DFT results

* orthorhombic Cs3VO4 (space group Imm2): LDA+U calculated smallest direct gap 3.332 eV
* Sc2BC2 (space group I4/mmm): WC average DOS within approximately ±0.2 eV of the Fermi level 0.369 states/eV per atom
* C6H12Se2 (space group P-1): DFT (r2SCAN) (remark: doubtful: it includes the strain energy of another functional's geometry) ΔE_f -0.11 eV/atom
* FeNi2Se4 (space group C2/m), spins parallel: DFT-PBEsol unit-cell edge length a 11.55 Å, b 3.567 Å, c-axis lattice parameter 6.069 Å, ρ 7.432 g/cc, average nearest-neighbour interatomic distance 2.366 Å
* trigonal Ta2Ni12Si7 (space group P-3): DFT (LDA) (remark: doubtful: it includes the strain energy of another functional's geometry) ΔE_f -0.58 eV/atom
* orthorhombic K2HfHF5 (space group Amm2), at p = 16 GPa: MS1 median photon energy hν for optical transitions 13.31 eV
* tetragonal ordered TaW0.5Mo2.5 (space group I4/mmm): DFT-PBEsol calculated E_g 0.00 eV
* monoclinic Mg2Rh2Ga3 (space group C2/m): DFT (r2SCAN) atomic volume 16.6 Å³ per atom
* Sn3GeO8 (space group Pmmm), +0.5% biaxial strain in the (010) plane: DFT-PBEsol electron band mass 0.17 m₀
* trigonal V3NbHf2N6 (space group P3m1): MACE-MPA-0 (machine-learned potential) elastic constant C44 126.8 GPa, Poisson's ratio (Voigt–Reuss–Hill average) 0.304, longitudinal sound velocity v_l (polycrystalline) 6.352 km/s, v_t (polycrystal) 3.370 km/s, Θ_D (elastic) 517.6 K
* monoclinic Ni2AuAgIn4 (space group P2/m): PET-OMat-S (machine-learned potential) ΔE_f -0.10 eV/atom
* monoclinic Pd3Au2Ga2 (space group C2/m): PBEsol+DMFT highest long-lived on-site d-electron moment in the paramagnetic (PM) phase 0.015 μ_B, maximum short-time (τ = 0) d-shell moment 0.696 μ_B, quasiparticle mass enhancement 1.014
* rock-salt GaTe (space group Fm-3m): hybrid DFT (HSE06) atomic volume 25.1 Å³ per atom [experiment: GaTe (C2/m): volume 29.94 Å³/atom (diffraction)]
* Y2Co2O5 (space group P42/m): LDA+U calculated E_g 0.00 eV
* triclinic SnPbCd2Br4I4 (space group P-1), +1.5% isotropic strain within the (100) plane: r2SCAN+rVV10+SOC reciprocal of the direction-averaged inverse hole effective mass 1.230 m₀
* MgZrZn (space group P4/nmm): TPSS average DOS within approximately ±0.2 eV of the Fermi level 0.565 states/eV per atom